Relaxed structures from a DFT study of Rh on Ga's site in GaP (F-43m)

They can include metastable forms and reference structures, such as a clean host or a free molecule. Learned potentials proposed many of the starting structures, and made any amorphous part.

A periodic cell (Ga63P64Rh, charge -2, atomic moments summing to 1.4 μB), relaxed in r2SCAN:
128
Lattice="-10.904 0 10.904 0 10.904 10.904 -10.904 10.904 0" pbc="T T T"
P -4.087 4.088 4.087
P -6.817 6.817 4.087
P -9.532 9.544 4.085
P -12.268 12.268 4.083
Ga -10.901 10.905 5.436
Ga -13.62 13.626 5.446
Ga -5.452 5.454 5.452
Ga -8.188 8.185 5.451
P -6.817 4.088 6.818
P -9.542 6.804 6.817
P -4.087 6.817 6.816
P -12.265 9.542 6.814
P -6.81 9.545 6.811
P -14.994 12.268 6.814
P -9.543 12.27 6.814
P -12.264 15.003 6.813
Ga -8.199 5.427 8.198
Ga -10.905 8.173 8.176
Ga -5.45 8.185 8.188
Ga -13.632 10.901 8.176
Ga -8.175 10.909 8.174
Ga -16.362 13.626 8.188
Ga -10.901 13.64 8.177
Ga -13.615 16.374 8.192
P -12.262 6.81 9.546
P -6.817 6.805 9.541
P -14.994 9.542 9.544
P -9.541 9.541 9.541
P -4.083 9.545 9.533
P -17.725 12.268 9.54
P -12.268 12.271 9.54
P -6.814 12.27 9.543
P -14.994 15.003 9.543
P -9.543 15.007 9.543
P -12.266 17.752 9.541
P -9.55 4.047 9.55
Rh -10.911 0.168 10.898
Ga -10.904 5.422 10.904
Ga -13.632 8.173 10.903
Ga -8.176 8.174 10.905
Ga -16.372 10.905 10.907
Ga -10.904 10.907 10.904
Ga -5.436 10.906 10.901
Ga -13.631 13.64 10.907
Ga -8.177 13.64 10.901
Ga -16.351 16.365 10.923
Ga -10.904 16.392 10.904
Ga -13.581 19.152 10.941
Ga -19.103 13.581 10.955
P -12.18 20.544 12.189
P -12.258 4.047 12.258
P -14.991 6.804 12.267
P -9.546 6.81 12.262
P -17.724 9.544 12.275
P -12.267 9.541 12.268
P -6.814 9.542 12.264
P -20.411 12.198 12.303
P -14.994 12.27 12.265
P -9.54 12.271 12.268
P -4.082 12.267 12.267
P -17.717 14.997 12.267
P -12.265 15.007 12.265
P -6.813 15.003 12.265
P -14.981 17.74 12.259
P -9.542 17.752 12.267
Ga -13.61 5.427 13.609
Ga -16.358 8.185 13.62
Ga -10.903 8.174 13.632
Ga -13.634 10.91 13.634
Ga -8.177 10.902 13.631
Ga -21.758 13.581 13.61
Ga -16.359 13.637 13.637
Ga -10.907 13.641 13.631
Ga -5.446 13.625 13.619
Ga -19.081 16.353 13.632
Ga -13.632 16.375 13.632
Ga -8.193 16.374 13.615
Ga -16.35 19.081 13.631
Ga -10.942 19.148 13.588
Ga -13.588 21.779 13.588
Ga -19.058 10.937 13.655
P -12.267 6.805 14.99
P -14.997 9.545 14.997
P -9.543 9.542 14.994
P -17.695 12.278 15.017
P -12.264 12.27 14.994
P -6.814 12.268 14.994
P -20.445 14.997 14.995
P -14.989 15.002 14.989
P -9.543 15.004 14.996
P -17.72 17.723 14.992
P -12.261 17.737 14.983
P -14.987 20.451 14.986
Ga -13.631 19.08 16.349
Ga -13.62 8.185 16.357
Ga -16.357 10.927 16.355
Ga -10.907 10.906 16.371
Ga -19.076 13.637 16.353
Ga -13.636 13.637 16.359
Ga -8.189 13.626 16.362
Ga -21.789 16.365 16.361
Ga -16.356 16.36 16.356
Ga -10.925 16.365 16.35
Ga -19.081 19.081 16.362
Ga -16.356 21.799 16.355
P -12.275 9.545 17.724
P -15.018 12.278 17.694
P -9.54 12.267 17.726
P -17.723 15.002 17.724
P -12.267 14.998 17.715
P -20.452 17.739 17.73
P -14.992 17.723 17.72
P -17.725 20.451 17.725
Ga -13.656 10.938 19.055
Ga -16.353 13.637 19.076
Ga -10.955 13.586 19.098
Ga -19.08 16.375 19.08
Ga -13.632 16.352 19.08
Ga -16.363 19.081 19.081
Ga -21.77 19.151 19.128
Ga -19.124 21.779 19.124
P -12.311 12.215 20.399
P -14.997 14.999 20.445
P -17.73 17.739 20.452
P -20.526 20.545 20.53
Ga -13.613 13.586 21.757
Ga -16.362 16.366 21.787
Ga -19.127 19.149 21.771

A periodic cell (Ga63P64Rh, charge -3, atomic moments summing to 0.7 μB), relaxed in r2SCAN:
128
Lattice="-10.904 0 10.904 0 10.904 10.904 -10.904 10.904 0" pbc="T T T"
P -4.085 4.086 4.086
P -6.817 6.818 4.087
P -9.546 9.54 4.063
P -12.254 12.267 4.062
Ga -8.193 8.194 5.438
Ga -10.9 10.902 5.428
Ga -13.616 13.613 5.434
Ga -5.452 5.454 5.451
P -6.817 4.087 6.818
P -9.541 6.816 6.816
P -4.088 6.817 6.816
P -12.267 9.543 6.811
P -6.812 9.541 6.814
P -14.994 12.27 6.818
P -9.539 12.266 6.81
P -12.27 14.989 6.812
Ga -8.192 5.441 8.193
Ga -10.908 8.178 8.176
Ga -5.436 8.196 8.194
Ga -13.632 10.901 8.176
Ga -8.173 10.908 8.174
Ga -16.38 13.611 8.195
Ga -10.9 13.631 8.173
Ga -13.623 16.361 8.186
P -9.546 4.072 9.548
P -12.268 6.814 9.541
P -6.815 6.818 9.541
P -14.998 9.543 9.542
P -9.54 9.543 9.541
P -4.058 9.541 9.547
P -12.268 12.268 9.541
P -6.807 12.265 9.541
P -14.998 14.987 9.538
P -9.537 14.992 9.539
P -12.266 17.721 9.541
P -17.753 12.263 9.555
Rh -10.895 0.075 10.896
Ga -10.904 5.439 10.905
Ga -13.632 8.179 10.9
Ga -8.175 8.179 10.908
Ga -16.383 10.901 10.909
Ga -10.904 10.906 10.904
Ga -5.424 10.902 10.901
Ga -13.636 13.631 10.909
Ga -8.172 13.63 10.9
Ga -16.35 16.361 10.915
Ga -10.903 16.366 10.904
Ga -19.124 13.605 10.974
Ga -13.576 19.111 10.958
P -12.156 20.488 12.165
P -12.261 4.073 12.264
P -14.994 6.818 12.267
P -9.539 6.815 12.269
P -17.751 9.541 12.261
P -12.267 9.543 12.268
P -6.809 9.543 12.267
P -20.474 12.233 12.251
P -15 12.265 12.268
P -9.54 12.268 12.268
P -4.056 12.264 12.255
P -17.709 15.007 12.266
P -12.27 14.992 12.27
P -6.81 14.988 12.27
P -14.996 17.721 12.268
P -9.541 17.721 12.267
Ga -13.616 5.443 13.615
Ga -16.372 8.196 13.614
Ga -10.9 8.179 13.632
Ga -13.634 10.908 13.634
Ga -8.175 10.902 13.632
Ga -19.117 10.964 13.599
Ga -21.74 13.61 13.597
Ga -16.366 13.635 13.637
Ga -10.908 13.631 13.635
Ga -5.431 13.612 13.614
Ga -19.074 16.353 13.637
Ga -13.636 16.365 13.637
Ga -8.186 16.36 13.622
Ga -16.346 19.081 13.635
Ga -10.956 19.109 13.581
Ga -13.553 21.753 13.559
P -12.266 6.817 14.993
P -14.996 9.541 14.995
P -9.54 9.543 14.997
P -17.711 12.265 15
P -12.267 12.265 15
P -6.815 12.27 14.993
P -20.444 15.009 15.004
P -14.991 14.992 14.992
P -9.539 14.988 14.998
P -17.715 17.726 14.995
P -12.268 17.719 14.997
P -14.982 20.458 14.982
Ga -19.074 13.635 16.346
Ga -13.635 19.081 16.346
Ga -13.616 8.195 16.37
Ga -16.356 10.928 16.357
Ga -10.907 10.901 16.381
Ga -13.636 13.635 16.367
Ga -8.194 13.612 16.377
Ga -21.796 16.361 16.361
Ga -16.355 16.356 16.357
Ga -10.917 16.361 16.351
Ga -19.076 19.081 16.364
Ga -16.355 21.802 16.356
P -12.261 9.539 17.746
P -14.999 12.265 17.713
P -9.553 12.264 17.749
P -17.719 14.992 17.72
P -12.265 15.006 17.711
P -20.441 17.717 17.711
P -14.993 17.726 17.718
P -17.728 20.458 17.729
Ga -13.594 10.965 19.113
Ga -16.345 13.635 19.076
Ga -10.972 13.606 19.121
Ga -19.074 16.365 19.076
Ga -13.636 16.351 19.075
Ga -21.755 19.104 19.125
Ga -16.364 19.081 19.077
Ga -19.157 21.75 19.154
P -15.001 15.006 20.447
P -17.712 17.718 20.443
P -12.242 12.232 20.469
P -20.548 20.472 20.541
Ga -13.589 13.607 21.74
Ga -16.36 16.36 21.795
Ga -19.131 19.106 21.753

A periodic cell (Ga63P64Rh, charge -1, atomic moments summing to 0.7 μB), relaxed in r2SCAN:
128
Lattice="-10.904 0 10.904 0 10.904 10.904 -10.904 10.904 0" pbc="T T T"
Ga -2.659 0.003 2.662
Ga -8.178 5.451 2.726
Ga -10.903 8.213 2.695
P -4.085 4.084 4.086
P -6.812 6.81 4.092
P -9.529 9.539 4.096
P -12.253 12.269 4.083
Ga -13.628 8.186 5.444
Ga -10.899 10.902 5.448
Ga -13.625 13.624 5.445
Ga -5.452 0.004 5.452
Ga -5.451 5.447 5.452
Ga -8.181 8.173 5.457
P -6.818 4.083 6.819
P -9.542 6.807 6.824
P -4.09 6.81 6.814
P -12.266 9.543 6.817
P -6.814 9.538 6.816
P -14.995 12.268 6.816
P -9.538 12.269 6.816
P -12.268 14.992 6.813
Ga -8.193 5.43 8.194
Ga -16.364 8.186 8.18
Ga -10.906 8.177 8.18
Ga -5.453 8.175 8.182
Ga -13.631 10.905 8.178
Ga -8.176 10.905 8.178
Ga -16.368 13.622 8.187
Ga -10.903 13.633 8.176
Ga -13.63 16.355 8.179
P -12.266 6.811 9.541
P -6.822 6.808 9.542
P -14.992 9.543 9.543
P -9.54 9.54 9.542
P -4.088 9.542 9.53
P -12.266 12.268 9.542
P -6.813 12.269 9.54
P -14.998 14.991 9.54
P -9.541 14.994 9.542
P -12.27 17.718 9.535
P -9.554 4.057 9.552
P -17.733 12.265 9.557
Rh -10.907 0.153 10.894
Ga -10.904 5.44 10.905
Ga -5.445 5.461 10.908
Ga -13.629 8.176 10.902
Ga -8.178 8.177 10.906
Ga -2.68 8.224 10.905
Ga -16.363 10.901 10.91
Ga -10.904 10.904 10.904
Ga -5.444 10.903 10.898
Ga -13.633 13.632 10.905
Ga -8.175 13.632 10.903
Ga -10.903 16.365 10.904
Ga -19.105 13.602 10.951
P -12.126 20.511 12.15
P -12.255 4.058 12.256
P -14.986 6.808 12.266
P -9.54 6.812 12.266
P -17.719 9.54 12.278
P -12.267 9.54 12.267
P -6.814 9.543 12.265
P -20.411 12.192 12.325
P -14.994 12.268 12.268
P -9.541 12.268 12.266
P -4.076 12.269 12.251
P -17.716 15.003 12.272
P -12.266 14.994 12.266
P -6.811 14.991 12.268
P -14.976 17.743 12.259
P -9.535 17.716 12.273
Ga -13.615 5.431 13.614
Ga -16.354 8.174 13.626
Ga -10.902 8.176 13.628
Ga -5.442 8.187 13.626
Ga -13.631 10.905 13.631
Ga -8.177 10.904 13.63
Ga -21.763 13.61 13.62
Ga -16.353 13.64 13.633
Ga -10.905 13.632 13.632
Ga -5.441 13.623 13.622
Ga -19.075 16.364 13.637
Ga -13.625 16.371 13.625
Ga -19.045 10.921 13.672
P -12.266 6.808 14.985
P -14.993 9.539 14.993
P -9.541 9.543 14.991
P -17.693 12.283 15.019
P -12.269 12.269 14.993
P -6.814 12.268 14.992
P -20.438 15.008 15.001
P -14.988 15.011 14.987
P -9.54 14.991 14.997
P -17.712 17.736 14.995
P -12.261 17.739 14.981
P -14.967 20.463 14.968
Ga -10.909 16.367 16.347
Ga -10.9 5.461 16.363
Ga -13.626 8.175 16.353
Ga -8.179 8.185 16.363
Ga -16.356 10.911 16.355
Ga -10.909 10.902 16.36
Ga -19.078 13.64 16.359
Ga -13.634 13.641 16.352
Ga -8.184 13.623 16.365
Ga -16.356 16.365 16.355
P -12.276 9.539 17.715
P -15.019 12.283 17.691
P -9.555 12.267 17.729
P -17.723 15.009 17.724
P -12.273 15.009 17.709
P -20.449 17.736 17.727
P -14.997 17.736 17.714
P -17.743 20.461 17.743
Ga -13.666 10.924 19.04
Ga -8.246 10.9 19.147
Ga -16.357 13.64 19.078
Ga -10.951 13.611 19.09
Ga -19.085 16.37 19.085
Ga -13.638 16.363 19.074
Ga -21.802 19.115 19.112
P -12.321 12.215 20.386
P -15.002 15.009 20.439
P -17.73 17.738 20.45
P -20.573 20.494 20.569
Ga -13.615 13.612 21.758
Ga -16.365 16.366 21.803
Ga -19.118 19.118 21.803

A periodic cell (Ga63P64Rh, charge +1, atomic moments summing to 0.7 μB), relaxed in r2SCAN:
128
Lattice="-10.904 0 10.904 0 10.904 10.904 -10.904 10.904 0" pbc="T T T"
Ga -5.453 5.456 0.004
Ga -8.183 8.199 0.023
Ga -2.721 0.036 2.72
Ga -5.455 2.733 2.727
Ga -0.011 2.714 2.724
Ga -2.724 5.445 2.724
Ga -8.175 5.454 2.729
Ga -10.882 8.197 2.724
Ga -5.444 8.171 2.73
Ga -8.141 10.891 2.764
P -4.088 4.087 4.088
P -6.813 6.813 4.09
P -9.531 9.542 4.101
P -12.263 12.267 4.098
Ga -8.177 2.734 5.448
Ga -2.731 8.172 5.445
Ga -5.452 0.017 5.452
Ga -2.728 2.733 5.456
Ga -10.901 5.457 5.451
Ga -5.452 5.451 5.452
Ga -0.006 5.456 5.452
Ga -13.626 8.184 5.454
Ga -8.174 8.171 5.46
Ga -10.9 10.903 5.458
Ga -5.453 10.905 5.451
Ga -8.179 13.633 5.459
P -6.815 4.087 6.816
P -9.542 6.81 6.82
P -4.09 6.814 6.814
P -12.266 9.542 6.818
P -6.814 9.541 6.815
P -14.992 12.269 6.816
P -9.541 12.269 6.818
P -12.266 14.997 6.815
Ga -2.764 10.899 8.138
Ga -8.185 0.036 8.182
Ga -5.449 2.733 8.176
Ga -8.18 5.445 8.179
Ga -13.631 5.459 8.177
Ga -2.728 5.455 8.175
Ga -16.355 8.185 8.182
Ga -10.904 8.177 8.18
Ga -5.459 8.172 8.173
Ga -0.026 8.203 8.184
Ga -13.629 10.907 8.179
Ga -8.178 10.904 8.178
Ga -10.905 13.634 8.179
Ga -5.461 13.634 8.177
Ga -8.186 16.364 8.184
P -9.549 4.074 9.545
P -12.265 6.812 9.542
P -6.82 6.811 9.541
P -14.991 9.542 9.543
P -9.541 9.54 9.541
P -4.099 9.546 9.531
P -17.71 12.267 9.544
P -12.267 12.269 9.541
P -6.818 12.27 9.541
P -14.992 14.997 9.542
P -9.544 14.997 9.543
P -12.267 17.724 9.54
Rh -10.907 0.053 10.902
Ga -8.182 2.712 10.892
Ga -10.904 5.45 10.904
Ga -5.452 5.456 10.897
Ga -13.628 8.177 10.904
Ga -8.18 8.178 10.903
Ga -2.717 8.205 10.877
Ga -16.35 10.903 10.908
Ga -10.904 10.904 10.904
Ga -5.458 10.905 10.9
Ga -13.629 13.634 10.903
Ga -8.179 13.634 10.904
Ga -2.728 13.622 10.907
Ga -10.903 16.364 10.904
P -12.202 20.509 12.215
P -12.262 4.074 12.259
P -14.988 6.81 12.266
P -9.542 6.812 12.265
P -17.707 9.542 12.276
P -12.267 9.54 12.267
P -6.817 9.543 12.265
P -20.442 12.178 12.273
P -14.99 12.269 12.267
P -9.542 12.27 12.266
P -4.096 12.269 12.262
P -17.726 14.987 12.271
P -12.264 14.998 12.264
P -6.815 14.997 12.265
P -14.982 17.737 12.263
P -9.539 17.724 12.269
Ga -8.179 5.457 13.628
Ga -10.904 8.178 13.628
Ga -5.454 8.184 13.624
Ga -13.63 10.904 13.63
Ga -8.18 10.907 13.628
Ga -16.349 13.633 13.628
Ga -10.903 13.634 13.629
Ga -13.623 16.364 13.622
P -12.267 6.811 14.988
P -14.993 9.541 14.993
P -9.542 9.543 14.991
P -17.707 12.282 15.005
P -12.267 12.27 14.99
P -6.816 12.268 14.992
P -20.44 14.987 14.987
P -14.991 15.006 14.987
P -9.542 14.997 14.993
P -17.718 17.724 14.992
P -12.267 17.734 14.984
P -14.984 20.447 14.983
Ga -10.908 10.905 16.349
Ga -13.631 13.635 16.346
Ga -8.182 8.184 16.352
Ga -16.357 16.361 16.355
P -12.277 9.546 17.708
P -15.008 12.284 17.703
P -9.546 12.27 17.71
P -17.724 15.006 17.722
P -12.276 14.992 17.72
P -20.448 17.736 17.729
P -14.995 17.726 17.717
P -17.729 20.446 17.727
Ga -10.902 13.623 19.077
P -12.275 12.196 20.432
P -14.99 14.991 20.437
P -17.729 17.734 20.446
P -20.5 20.51 20.508

A periodic cell (Ga26P27Rh, charge -1, net moment 1 μB), relaxed in HSE06:
54
Lattice="-8.178 0 8.178 0 8.178 8.178 -8.178 8.178 0" pbc="T T T"
Ga -10.83 8.176 2.658
P -4.081 4.07 4.087
P -6.798 6.797 4.092
P -9.52 9.536 4.078
Ga -8.166 8.166 5.445
Ga -5.458 5.423 5.465
Ga -10.9 10.883 5.451
P -6.817 4.044 6.822
P -9.533 6.805 6.817
P -4.08 6.798 6.802
P -12.275 9.533 6.827
P -6.805 9.539 6.812
P -9.542 12.261 6.804
Rh -8.18 0.159 8.169
Ga -8.173 5.425 8.177
Ga -10.907 8.165 8.184
Ga -5.437 8.166 8.168
Ga -13.645 10.87 8.23
Ga -8.172 10.91 8.175
Ga -10.853 13.668 8.185
P -9.385 15.053 9.414
P -9.528 4.042 9.529
P -12.263 6.795 9.549
P -6.81 6.806 9.534
P -9.538 9.539 9.54
P -4.071 9.536 9.524
P -12.252 12.287 9.531
P -6.801 12.261 9.546
P -14.951 9.449 9.595
Ga -10.884 5.423 10.885
Ga -13.594 8.182 10.935
Ga -8.18 8.165 10.906
Ga -16.299 10.879 10.891
Ga -10.904 10.917 10.905
Ga -5.446 10.884 10.901
Ga -13.612 13.638 10.909
Ga -8.179 13.657 10.871
P -9.545 6.796 12.262
P -6.824 9.535 12.273
P -12.261 9.553 12.264
P -14.987 12.288 12.273
P -9.537 12.291 12.253
P -12.26 15.037 12.262
Ga -10.926 8.186 13.594
Ga -13.618 10.917 13.624
Ga -8.226 10.885 13.631
Ga -10.911 13.638 13.617
Ga -16.34 13.66 13.661
Ga -13.693 16.351 13.69
P -9.586 9.48 14.925
P -12.272 12.29 14.993
P -15.126 15.05 15.126
Ga -10.887 10.878 16.295
Ga -13.664 13.662 16.341

A periodic cell (Ga26P27Rh, charge -2, net moment 2 μB), relaxed in HSE06:
54
Lattice="-8.178 0 8.178 0 8.178 8.178 -8.178 8.178 0" pbc="T T T"
P -4.088 4.081 4.089
P -6.812 6.796 4.087
P -9.538 9.536 4.084
Ga -8.172 8.17 5.445
Ga -5.469 5.432 5.472
Ga -10.893 10.902 5.463
P -6.819 4.035 6.822
P -9.539 6.798 6.817
P -4.083 6.797 6.816
P -12.272 9.537 6.818
P -6.813 9.548 6.817
P -9.542 12.295 6.815
Rh -8.185 0.189 8.173
Ga -8.178 5.412 8.178
Ga -10.911 8.17 8.183
Ga -5.444 8.171 8.175
Ga -13.65 10.852 8.241
Ga -8.177 10.933 8.179
Ga -10.85 13.69 8.231
P -9.534 4.034 9.537
P -12.27 6.796 9.544
P -6.815 6.797 9.54
P -9.54 9.548 9.542
P -4.08 9.538 9.539
P -12.259 12.278 9.524
P -6.811 12.296 9.543
P -9.444 15.099 9.458
P -14.953 9.453 9.585
Ga -10.884 5.432 10.886
Ga -13.609 8.19 10.927
Ga -8.181 8.171 10.911
Ga -16.293 10.853 10.887
Ga -10.912 10.923 10.915
Ga -5.463 10.901 10.893
Ga -13.618 13.615 10.915
Ga -8.229 13.686 10.857
Ga -10.864 16.32 10.865
P -9.54 6.797 12.271
P -12.266 9.546 12.268
P -6.816 9.537 12.275
P -15.008 12.279 12.274
P -9.526 12.28 12.259
P -12.266 15.007 12.268
Ga -10.924 8.191 13.609
Ga -13.62 10.923 13.621
Ga -8.241 10.859 13.643
Ga -10.915 13.613 13.62
Ga -16.303 13.689 13.681
Ga -13.669 16.321 13.67
P -9.589 9.476 14.939
P -12.276 12.279 15.01
P -15.081 15.099 15.086
Ga -10.888 10.858 16.292
Ga -13.68 13.689 16.304

A periodic cell (Ga26P27Rh, charge -3, net moment 1 μB), relaxed in HSE06:
54
Lattice="-8.178 0 8.178 0 8.178 8.178 -8.178 8.178 0" pbc="T T T"
P -4.084 4.086 4.085
P -6.812 6.803 4.058
P -9.533 9.541 4.055
Ga -8.171 8.173 5.421
Ga -5.457 5.463 5.46
Ga -10.902 10.88 5.453
P -6.809 4.065 6.812
P -9.538 6.811 6.811
P -4.053 6.804 6.814
P -12.299 9.539 6.822
P -6.805 9.534 6.809
P -9.548 12.27 6.805
Rh -8.165 0.082 8.171
Ga -8.176 5.427 8.177
Ga -10.929 8.171 8.18
Ga -5.416 8.173 8.173
Ga -8.173 10.919 8.174
Ga -10.842 13.665 8.239
Ga -13.67 10.875 8.257
P -9.418 15.047 9.43
P -9.538 4.06 9.541
P -12.298 6.804 9.536
P -6.807 6.812 9.538
P -15.021 9.492 9.52
P -9.541 9.538 9.543
P -4.047 9.54 9.534
P -12.259 12.274 9.529
P -6.804 12.273 9.547
Ga -8.238 13.662 10.849
Ga -10.829 16.287 10.835
Ga -10.891 5.464 10.885
Ga -13.666 8.242 10.867
Ga -8.179 8.171 10.927
Ga -16.272 10.878 10.868
Ga -10.923 10.912 10.926
Ga -5.449 10.882 10.896
Ga -13.609 13.618 10.913
P -9.537 6.802 12.293
P -12.261 9.514 12.266
P -6.816 9.539 12.292
P -14.989 12.275 12.265
P -9.527 12.269 12.264
P -12.262 15.017 12.266
Ga -13.601 10.911 13.605
Ga -10.913 13.612 13.612
Ga -10.859 8.244 13.664
Ga -8.252 10.872 13.667
Ga -16.292 13.656 13.677
Ga -13.696 16.289 13.694
P -9.501 9.487 15.019
P -12.262 12.271 14.999
P -15.102 15.036 15.093
Ga -10.856 10.871 16.269
Ga -13.683 13.66 16.287

A periodic cell (Ga26P27Rh, charge +1, net moment 1 μB), relaxed in HSE06 with forces of up to 0.10 eV/Å left:
54
Lattice="-8.178 0 8.178 0 8.178 8.178 -8.178 8.178 0" pbc="T T T"
Ga -5.447 5.473 0.026
Ga -2.73 0.052 2.729
Ga -5.454 2.742 2.723
Ga -0.014 2.71 2.725
Ga -2.718 5.435 2.722
Ga -8.157 5.471 2.732
Ga -5.418 8.161 2.76
P -4.087 4.086 4.091
P -6.805 6.812 4.105
P -9.536 9.54 4.107
Ga -5.448 0.053 5.447
Ga -2.755 8.167 5.422
Ga -2.721 2.743 5.455
Ga -5.457 5.436 5.459
Ga -10.898 5.456 5.459
Ga -0.024 5.476 5.451
Ga -8.172 8.174 5.462
Ga -5.456 10.903 5.458
P -6.825 4.067 6.823
P -9.536 6.811 6.819
P -4.104 6.816 6.807
P -12.247 9.54 6.819
P -6.816 9.543 6.819
P -9.534 12.275 6.821
Ga -2.724 5.478 8.15
Rh -8.176 0.032 8.179
Ga -5.453 2.709 8.16
Ga -8.177 5.45 8.178
Ga -10.893 8.175 8.183
Ga -5.461 8.176 8.176
Ga -8.176 10.909 8.18
Ga -2.725 10.891 8.185
P -9.53 4.067 9.531
P -6.818 6.81 9.539
P -14.99 9.436 9.546
P -9.536 9.543 9.54
P -4.102 9.542 9.536
P -12.264 12.266 9.543
P -6.817 12.277 9.54
P -9.487 15.053 9.501
P -12.249 6.813 9.552
Ga -5.458 5.456 10.898
Ga -8.179 8.176 10.895
Ga -10.898 10.903 10.899
P -9.547 6.815 12.253
P -6.819 9.544 12.253
P -12.266 9.56 12.267
P -14.988 12.266 12.27
P -9.547 12.269 12.263
P -12.266 14.988 12.268
Ga -8.174 10.893 13.627
P -9.544 9.457 14.985
P -12.269 12.268 14.989
P -15.033 15.052 15.047

A periodic cell (Ga26P27Rh, net moment 2 μB), relaxed in HSE06:
54
Lattice="-8.178 0 8.178 0 8.178 8.178 -8.178 8.178 0" pbc="T T T"
Ga -5.46 5.449 0.017
Rh -8.17 8.173 0.006
Ga -2.685 0.016 2.686
Ga -5.443 2.712 2.733
Ga -8.161 5.446 2.723
P -4.089 4.087 4.089
P -6.811 6.82 4.082
P -9.529 9.543 4.079
Ga -2.736 2.712 5.443
Ga -5.449 5.463 5.449
Ga -8.175 8.178 5.448
Ga -5.494 0.016 5.491
Ga -8.189 2.732 5.468
Ga -0.021 5.446 5.454
Ga -10.905 5.458 5.452
P -6.812 4.096 6.812
P -9.54 6.818 6.816
P -4.081 6.822 6.811
P -12.279 9.542 6.828
P -6.809 9.54 6.811
P -9.548 12.242 6.808
Ga -10.883 2.729 8.167
Ga -5.469 2.733 8.185
Ga -8.178 5.455 8.178
Ga -2.718 5.45 8.157
Ga -10.909 8.177 8.181
Ga -5.447 8.178 8.176
Ga -8.178 10.895 8.178
P -9.543 4.096 9.544
P -12.277 6.822 9.545
P -6.815 6.818 9.541
P -15.017 9.517 9.525
P -9.546 9.54 9.546
P -4.076 9.543 9.528
P -6.808 12.244 9.548
P -12.264 12.273 9.542
P -9.464 14.981 9.469
Ga -8.17 2.737 10.892
Ga -10.908 5.463 10.905
Ga -5.449 5.461 10.904
Ga -13.639 8.204 10.898
Ga -8.18 8.178 10.908
Ga -10.908 10.906 10.911
P -9.545 6.82 12.272
P -12.264 9.541 12.27
P -6.827 9.545 12.278
P -14.988 12.275 12.269
P -9.542 12.273 12.268
P -12.265 15.015 12.269
Ga -10.89 8.204 13.641
Ga -13.623 10.906 13.626
P -9.509 9.509 15.018
P -12.266 12.272 14.994
P -15.071 14.979 15.063

A periodic cell (Ga26P27Rh, charge -1, net moment 3 μB), relaxed in HSE06:
54
Lattice="-8.178 0 8.178 0 8.178 8.178 -8.178 8.178 0" pbc="T T T"
P -4.085 4.091 4.086
P -6.81 6.817 4.074
P -9.536 9.544 4.079
Ga -8.174 8.178 5.44
Ga -5.45 5.464 5.45
Ga -10.895 10.907 5.452
P -6.805 4.08 6.806
P -9.536 6.811 6.812
P -4.073 6.818 6.812
P -12.269 9.545 6.81
P -6.807 9.542 6.809
P -9.534 12.277 6.812
Ga -8.172 5.439 8.174
Ga -10.907 8.179 8.173
Ga -5.439 8.179 8.175
Ga -13.648 10.884 8.196
Ga -8.173 10.911 8.175
Ga -10.886 13.645 8.194
Rh -8.169 16.322 8.178
P -9.539 4.082 9.542
P -12.271 6.817 9.538
P -6.81 6.811 9.539
P -15.021 9.508 9.504
P -9.538 9.542 9.542
P -4.076 9.544 9.539
P -12.265 12.26 9.53
P -6.81 12.279 9.537
P -9.522 15.007 9.525
Ga -10.897 5.462 10.899
Ga -13.645 8.212 10.88
Ga -8.171 8.179 10.91
Ga -16.329 10.884 10.877
Ga -10.907 10.908 10.912
Ga -5.452 10.906 10.895
Ga -13.623 13.619 10.903
Ga -8.197 13.645 10.888
Ga -10.887 16.342 10.888
P -9.536 6.818 12.275
P -12.261 9.53 12.265
P -6.808 9.545 12.273
P -14.995 12.259 12.26
P -9.526 12.259 12.27
P -12.261 14.991 12.264
Ga -10.876 8.213 13.65
Ga -13.614 10.908 13.618
Ga -16.329 13.645 13.638
Ga -10.9 13.617 13.625
Ga -13.637 16.341 13.638
Ga -8.198 10.881 13.652
P -9.497 9.502 15.029
P -12.255 12.258 14.999
P -15.001 15.006 15.003
Ga -10.873 10.881 16.33
Ga -13.636 13.645 16.331

A periodic cell (Ga26P27Rh, charge -1, net moment 1 μB), relaxed in DD-RSH-CAM with forces of up to 0.10 eV/Å left:
54
Lattice="-8.178 0 8.178 0 8.178 8.178 -8.178 8.178 0" pbc="T T T"
Ga -10.827 8.174 2.655
P -4.081 4.072 4.087
P -6.797 6.796 4.093
P -9.52 9.537 4.076
Ga -8.166 8.166 5.444
Ga -10.901 10.881 5.45
Ga -5.46 5.42 5.467
P -6.818 4.041 6.823
P -9.533 6.805 6.817
P -4.081 6.797 6.802
P -12.277 9.534 6.828
P -6.806 9.539 6.811
P -9.543 12.26 6.803
Rh -8.18 0.161 8.168
Ga -8.173 5.423 8.177
Ga -10.908 8.165 8.183
Ga -5.436 8.166 8.168
Ga -13.646 10.869 8.234
Ga -8.172 10.91 8.175
Ga -10.851 13.669 8.184
P -9.381 15.056 9.409
P -9.527 4.038 9.529
P -12.262 6.795 9.549
P -6.811 6.806 9.534
P -9.538 9.539 9.54
P -4.069 9.537 9.524
P -12.25 12.29 9.529
P -6.8 12.26 9.547
P -14.951 9.445 9.594
Ga -10.883 5.421 10.883
Ga -13.593 8.181 10.936
Ga -8.18 8.165 10.907
Ga -16.294 10.877 10.89
Ga -10.903 10.918 10.905
Ga -5.444 10.882 10.901
Ga -13.611 13.638 10.91
Ga -8.179 13.659 10.869
P -9.545 6.795 12.262
P -6.824 9.536 12.274
P -12.261 9.555 12.264
P -14.988 12.291 12.274
P -9.535 12.294 12.252
P -12.26 15.041 12.263
Ga -10.927 8.184 13.593
Ga -13.618 10.918 13.624
Ga -8.229 10.884 13.631
Ga -10.911 13.638 13.617
Ga -16.34 13.662 13.663
Ga -13.696 16.348 13.694
P -9.586 9.477 14.925
P -12.273 12.292 14.995
P -15.13 15.053 15.13
Ga -10.885 10.877 16.292
Ga -13.666 13.664 16.342
